First-principles data

When Na₂GeTeO₆ (P2₁/c, No. 14) is calculated with r2SCAN, the volume is 10.3 Å³ per atom. In the lab, Na2GeTeO6 (P-31c) shows a volume of 11.96 Å³/atom (diffraction). We ran r2SCAN on LaPdGeSi₂ (I4mm, No. 107) and found that its volume is 19.1 Å³ per atom. When Ti2Hg2N (P-3m1) is calculated with r2SCAN, the volume is 15.6 Å³ per atom. When the manganese nickel antimonide Mn₄Ni₅Sb₄ (R3m, No. 160) is calculated with r2SCAN, the volume is 16.1 Å³ per atom. We ran r2SCAN on the potassium yttrium titanium oxide KYTiO₄ (Pnma, No. 62) and found that its volume is 15.7 Å³ per atom. We ran r2SCAN+rVV10 on CuSCN (P6₃mc, No. 186) and found that its volume is 16.6 Å³ per atom. When CuSCN (Pbca) is measured, the volume is 16.53 Å³/atom (diffraction). We ran r2SCAN on intermetallic Mg₆Rh₄Pt₂Al (I4/mmm, No. 139) and found that its volume is 15.1 Å³ per atom. When intermetallic Ca₂Ru₂Al (Cmce, No. 64) is calculated with r2SCAN, the volume is 21.1 Å³ per atom. We ran r2SCAN on CuS (P63mc) and found that its volume is 17.2 Å³ per atom. In the lab, CuS (P63/mmc) shows a volume of 16.97 Å³/atom (diffraction). We ran r2SCAN on intermetallic Y₂Ir₂Cd (Immm, No. 71) and found that its volume is 21.4 Å³ per atom. We ran r2SCAN on ω-phase FeCu₂Al₇ and found that its volume is 14.4 Å³ per atom. Experimentally, it has a volume of 14.92 Å³/atom (diffraction). We ran r2SCAN on intermetallic Nd₃CuAl₅ (Pmma, No. 51) and found that its volume is 22.6 Å³ per atom. When the hafnium nickel antimonide HfNi₆Sb (Fm-3m, No. 225) is calculated with r2SCAN, the volume is 12.5 Å³ per atom. We ran r2SCAN+rVV10 on Ba₁₁Te₉F₄ (R-3m, No. 166) and found that its volume is 37.3 Å³ per atom. We ran r2SCAN on the palladium phosphide Pd₆P (P4/mmm, No. 123) and found that its volume is 15.0 Å³ per atom. Experiment gives Pd6P (P21/c) a volume of 14.72 Å³/atom (diffraction). We ran r2SCAN on the platinum thallium phosphide Pt₃Tl₂P (P6/mmm, No. 191) and found that its volume is 20.8 Å³ per atom.